First-principles data

indium monosulfide (P6_3/mmc, #194), atomically thin sheet, layer count 3
functional: PBE+D3(BJ)
ionization energy: 6.0 eV

CSi2 (Imma, #74)
functional: DFT-PBEsol
lattice constant a: 2.581 Å
lattice constant b: 11.66 Å
lattice constant c: 4.836 Å
density: 3.111 g/cm³
mean distance to the nearest neighbour: 1.818 Å
shortest distance between two atoms: 1.543 Å

boron subphosphide (R-3m, #166), (0001) face, 7.9 Å thin film
functional: SCAN
remark: doubtful: it includes the strain energy of another functional's geometry
surface energy: 3.1 J/m²

TiTaCAl (R3m)
functional: PET-MAD-S 1.6 (machine-learned potential)
volume: 14 Å³ per atom

NbS7SeW3 (P3m1, #156)
functional: optB88-vdW
density of states within about 0.4 eV of the Fermi level: 0.205 states/eV per atom

digallium pentatelluride (I4/m, #87), V_{Te}⁰ (3-fold site), 28-atom host supercell
functional: HSE06@PBE
calculated widest gap near the Fermi level: 1.172 eV
calculated gap between filled and empty levels: 1.172 eV
experiment: Ga2Te5 (I4/m): smallest direct gap 1.36 eV (film, optical absorption corrected for scattering)

beta-lead monoxide
functional: PBE+D3(BJ)
hole mass (harmonic mean over directions): 2.219 m_e

BiTeI (P3m1)
functional: GLLB-SC
calculated band gap: 2.1 eV
experiment: optical gap 0.45 eV (295 K, indirect edge, includes participating phonon energy, absorption edge)

wurtzite MgO (P63mc), neutral O interstitial, 48-atom cell
functional: DFT-HSE06
calculated widest gap near the Fermi level: 5.213 eV
calculated gap between filled and empty levels: 5.213 eV
experiment: undoped MgO (Fm-3m): band gap 7.8 eV

hafnium titanium niobium nitride (HfTi2NbN4) (C2/m, #12), (010) face, 6.1 Å thin film
functional: r2SCAN+SOC
work function: 3.2 eV

intermetallic Ni2CuAu5 (P2/m, #10)
functional: DFT-PBEsol
remark: doubtful: it includes the strain energy of another functional's geometry
formation energy: 0.1 eV per atom

CoNiSi4 (P4/nmm), (100) surface, 3.8 Å film
functional: DFT (LDA)
work function: 4.8 eV

CdSSeZn (R3m, #160), (11-20) face, 10.0 Å thin film
functional: DFT-PBEsol
calculated smallest direct gap: 1.538 eV
experiment: Cd0.5Zn0.5S0.5Se0.5 (wurtzite, P63mc): band gap 2.43 eV (film, 300 K, optical transmission)

intermetallic AgCu2Sn, (100) slab, thickness t ≈ 9 Å (ordered-cell indices), Ta substitution at the outermost Sn sites
functional: DFT-PBEsol
density of states within about 0.2 eV of the Fermi level: 0.655 states/eV per atom

Cu2O (Pn-3m)
functional: PBE+U
calculated band gap: 0.6 eV
experiment: band gap 2.1 eV (direct)

Ba4Ge3In2Mg2Si (Fmm2, #42)
functional: PET-MAD-S 1.6 (machine-learned potential)
bulk modulus: 38 GPa